DFT results

Tl2BiO5 in #15, uniaxially strained by -1.5% along [100]; MACE-MPA-0 (machine-learned potential); average volume per atom: 15.7 Å³ per atom
B3AlN3As in Pmm2; PET-OMat-S (machine-learned potential); average volume per atom: 10.3 Å³ per atom
In4Al2NSb5 in #6; DFT (r2SCAN); average volume per atom: 29.3 Å³ per atom
B4P3As in I-42m, -1% uniaxial strain along [001]; PET-OMat-S (machine-learned potential); average volume per atom: 12.2 Å³ per atom
Sc4Sb3Se in #65; PET-OMAD-S (machine-learned potential); average volume per atom: 23.3 Å³ per atom
ordered Zr0.25Ti0.75O2 in #8; MACE-MPA-0 (machine-learned potential); average volume per atom: 13.1 Å³ per atom
YNi4Cd in #216; DFT (r2SCAN); average volume per atom: 14.1 Å³ per atom
Ca2NCl in R-3m; PET-OMat-S (machine-learned potential); average volume per atom: 19.4 Å³ per atom
2H-molybdenum ditelluride; rVV10; average volume per atom: 26.6 Å³ per atom [observed: volume = 24.96 Å³/atom (diffraction)]
Mg2LaAs2 in #164, +1.5% (0001) biaxial strain; DFT (r2SCAN); average volume per atom: 24.5 Å³ per atom
Sc3PtAu2 in P4/mmm; DFT (LDA); average volume per atom: 17.9 Å³ per atom
lanthanum arsenate in #141; DFT (PBEsol); average volume per atom: 14.9 Å³ per atom
double perovskite NaLa2TaO6; DFT (PBEsol); average volume per atom: 13.7 Å³ per atom
iridium oxide in #205, under 20 GPa pressure; rSCAN; average volume per atom: 9.3 Å³ per atom [observed: IrO2 (P42/mnm) at ambient pressure: volume = 10.68 Å³/atom (diffraction)]
BaYMn4P4 in P4/mmm, at 1.5 GPa; DFT (PBEsol); average volume per atom: 15.7 Å³ per atom
In5GaAs2Sb4 in #6, uniaxially strained by +1% along [010]; DFT (PBEsol); average volume per atom: 25.2 Å³ per atom
NiAg2CuSn2 in #71; DFT (PBEsol); average volume per atom: 17.4 Å³ per atom
magnesium boron nitride in #123, -1% (001) biaxial strain; DFT (PBEsol); average volume per atom: 10.5 Å³ per atom [observed: unstrained Mg3BN3 (P63/mmc): volume = 12.46 Å³/atom (diffraction)]
Ti3Pt4Bi4 in #121; PET-OMAD-S (machine-learned potential); average volume per atom: 22.5 Å³ per atom
D019 Ti3In, +0.5% (0001) biaxial strain; DFT (PBEsol); average volume per atom: 17.5 Å³ per atom
NbVRu3Si2 in #160; DFT (PBEsol); average volume per atom: 14.4 Å³ per atom
Hf4Ag3AuCu16 in #215, under 1.5 GPa pressure; DFT (r2SCAN); average volume per atom: 13.5 Å³ per atom
LaNiIn in #189; DFT (PBEsol); average volume per atom: 21.5 Å³ per atom
PdGeF6 in #166; DFT (PBEsol) (remark: doubtful); average volume per atom: 15.6 Å³ per atom